CoPd2Ge7Sb (space group P1) / PBEsol+DMFT / calculated energy gap: 0.00 eV
Ni4CuAl3 (space group P4/mmm) / r²SCAN / calculated energy gap: 0.00 eV
Ba5BiSbO2 (space group Cm) / HSE / calculated energy gap: 1.53 eV
CdHg4S5 (space group I-4) / GGA-PBEsol / calculated energy gap: 0.00 eV
HfGe, (001) film, about 10 Å thick, with Ni for the outermost Ge / HSE / calculated energy gap: 0.00 eV
In2AsSb (110) surface (space group Pmc2_1), film thickness 11.6 Å / HSE / calculated energy gap: 1.10 eV [experiment: InAs0.50Sb0.50 (alloy, zinc blende, F-43m): band gap 0.11 eV (film, 5 K, magneto-infrared transmission)]
CuV2O6 (space group P-1) / SCAN0 / calculated energy gap: 4.63 eV
Sc2Bi2Sb2Te9 (space group Cm) / HSE03 / calculated energy gap: 0.87 eV
RhCo2Pt (space group I-4m2) / HSE / calculated energy gap: 0.00 eV
In4Sn (101) surface (space group P4/nbm), film thickness 9.2 Å / HSE / calculated energy gap: 0.00 eV
Sr3Pd2Sn3 (space group C2/m), (010) surface, 9.3 Å film / HSE12s / calculated energy gap: 0.00 eV
Al2PN (010) surface (space group Cm), film thickness 5.2 Å / GGA-PBEsol / calculated energy gap: 1.66 eV